* FrRbKH3 (#12): r²SCAN static dielectric constant 9
* corundum-type Ga2O3, -1.2% (10-10) biaxial strain: r²SCAN static dielectric constant 14; vs experimental value: Ga2O3 (alpha, corundum, R-3c): static permittivity 18.01 (film, along c, 300 K, infrared ellipsometry with LST relation)
* B1 SrO, -1.6% uniaxial strain parallel to [111]: GGA-PBEsol static dielectric constant 19; vs experimental value: unstrained SrO (cubic, Fm-3m): static permittivity 13.3
* Sr2AsCl (#166), +1% (0001) biaxial strain: GGA-PBEsol static dielectric constant 15
* CaMgTe2 (#166): GGA-PBEsol static dielectric constant 16
* ordered CaS0.25Se0.75 (#65): r²SCAN static dielectric constant 11
* SrBeSbH (P3m1): GGA-PBEsol static dielectric constant 14
* BaSr3Mg2As4 (Cm): GGA-PBEsol (remark: doubtful) static dielectric constant 16